Computed values

| Formula | Symmetry | System | Method | Remark | Highest-frequency Γ mode without LO–TO splitting [cm⁻¹] | experimental value |
|---|---|---|---|---|---|---|
| wurtzite GaSb | P63mc | -1.2% uniaxial strain along [11-20] | DFT (r2SCAN) | without LO-TO splitting | 229 | GaSb (F-43m): highest zone-centre phonon 226 cm⁻¹ (by Raman scattering, on a bulk sample) |
| Nb1 Ru1 | P4/mmm, #123 | P = 3 GPa | PET-OMat-S (machine-learned potential) | without LO-TO splitting | 157 | - |
| Si1 Ti1 | Cmmm, #65 | - | DFT (r2SCAN) | without LO-TO splitting | 367 | - |
| Al4P2AsSb | Pmm2 | -2% biaxial strain in the (010) plane | DFT (r2SCAN) | without LO-TO splitting | 425 | - |
| Mo1 S6 Ta1 W1 | - | two-dimensional structure | DFT (r2SCAN) | without LO-TO splitting | 421 | - |
| Br2 Cl4 K2 Ti1 | Imm2, #44 | - | DFT (PBEsol) | without LO-TO splitting | 347 | - |
| rock-salt TaC | Fm-3m | - | DFT-LDA | without LO-TO splitting | 568 | - |
| Hg3 Pb3 Se2 Te4 | P3m1, #156 | - | PET-MAD-S 1.6 (machine-learned potential) | without LO-TO splitting | 152 | - |
| Ba3 Hf1 O9 Ti2 | Amm2, #38 | - | MACE-MPA-0+D3(BJ) (machine-learned potential) | without LO-TO splitting | 753 | - |
| TlSe-type TlInS2 | I4/mcm | - | DFT (PBEsol) | without LO-TO splitting | 330 | - |
| Au1 Mg1 Ni1 Y2 | Cmmm, #65 | - | PET-OMat-S (machine-learned potential) | without LO-TO splitting | 218 | - |
| Nb1 O1 | Pm3̄m, #221 | - | DFT (PBEsol) | without LO-TO splitting | 508 | - |
| Bi1 Sb1 Se1 Te2 | - | two-dimensional structure | DFT (PBEsol) | without LO-TO splitting | 181 | - |
| In1 Te1 | P6₃/mmc, #194 | under biaxial strain of -3.6% in the (0001) plane, other dimensions fixed | PET-MAD-S 1.6+D3(BJ) (machine-learned potential) | without LO-TO splitting | 223 | - |
| anatase TiO₂ | I4₁/amd, #141 | +2.4% strain along the [001] axis, no transverse cell relaxation | DFT (PBEsol) | without LO-TO splitting | 609 | unstrained TiO2 (anatase, I41/amd): highest zone-centre phonon 639 cm⁻¹ (powder, Raman) |
| In2 O5 Si1 | Pnma, #62 | - | SevenNet-0 (machine-learned potential) | without LO-TO splitting | 1034 | - |
| Al3 As2 B1 P2 | Pmm2, #25 | - | DFT-LDA | without LO-TO splitting | 612 | - |
| hcp Cu | P6₃/mmc, #194 | biaxial ε∥ = +1.6%, (0001) plane | DFT (PBEsol) | without LO-TO splitting | 261 | - |
| LuGaAl2O6 | R3 | - | MACE-MPA-0 (machine-learned potential) | without LO-TO splitting | 679 | - |
| CdZnTe2 | R3m | at 0.5 GPa | DFT (PBE) | without LO-TO splitting | 167 | - |
| cubic perovskite BaMoO3 | Pm-3m | +3% biaxial strain in the (110) plane | DFT (PBEsol) | without LO-TO splitting | 547 | - |
| TiAgAl2 | P4/mmm | at 6 GPa | DFT (r2SCAN) | without LO-TO splitting | 370 | - |
| LiH | Fm-3m | -1.5% uniaxial strain along [110] | DFT-LDA | without LO-TO splitting | 693 | unstrained LiH (Fm-3m): highest zone-centre phonon 590.4 cm⁻¹ (zone-centre TO phonon) |
| Nb1 Si6 V1 W1 | I4mm, #107 | - | PET-OMat-S (machine-learned potential) | without LO-TO splitting | 393 | - |
| zinc-blende CdSe | F-43m | - | DFT (r2SCAN) | without LO-TO splitting | 163 | zone-centre TO phonon 169 cm⁻¹ (zincblende, 300 K) |
| AlCu | R-3m | +2.4% uniaxial strain along [0001], other dimensions held | PW91 | without LO-TO splitting | 277 | - |
| Ge1 Mg1 O4 Zn2 | P4̄2m, #111 | - | SevenNet-0 (machine-learned potential) | without LO-TO splitting | 473 | - |
| Ag1 Au1 Cd2 Pb2 | F222, #22 | - | AM05 | without LO-TO splitting | 181 | - |
| Hg1 Te2 Zn1 | P4̄m2, #115 | uniaxial [110] strain of -2.25% | DFT (PBEsol) | without LO-TO splitting | 177 | - |
| Fe5CoNi4 | C2/m | - | PET-OMat-S (machine-learned potential) | without LO-TO splitting | 283 | - |
| TiNbSi2 | R-3m | - | DFT (PBEsol) | without LO-TO splitting | 404 | - |
| Ca1 O3 Ti1 | P4mm, #99 | - | DFT (PBEsol) | doubtful; without LO-TO splitting | 652 | - |